NbMoN2 (P63/mmc) (-1.5% biaxial strain in the (0001) plane) was studied in PBE, where its average volume per atom equals 10.2 Å3/atom.
AgFeAsCl (R3m) was studied in MACE-MPA-0 (machine-learned potential) (remark: not the ground state; doubtful: it relaxed to a cell whose proportions differ from the given one's by over 8%), where its average volume per atom equals 19.6 Å3/atom.
Ge$_{3}$N$_{4}$ (#220) (at 15 GPa) was studied in PBEsol, where its average volume per atom equals 10.5 Å3/atom.
RbAsF$_{6}$ (#148) was studied in SevenNet-l3i5 (machine-learned potential), where its average volume per atom equals 18.2 Å3/atom.
Within r2SCAN+rVV10, Ge$_{2}$P$_{2}$Te$_{5}$ (#164) is found to have an average volume per atom of 26.2 Å3/atom.
Within MACE-MPA-0 (machine-learned potential), Ti$_{6}$AlSiC$_{4}$ (#187) (-0.75% isotropic strain within the (0001) plane) is found to have an average volume per atom of 12.2 Å3/atom.
rock-salt TiC was studied in PBE, where its average volume per atom equals 10.2 Å3/atom. Experiment gives it a volume of 10.13 Å³/atom (diffraction).
B-Ta2O5 (C2/c) was studied in LAK, where its average volume per atom equals 12.2 Å3/atom. In the lab, Ta2O5 (Pmmm) shows a volume of 12.73 Å³/atom (diffraction).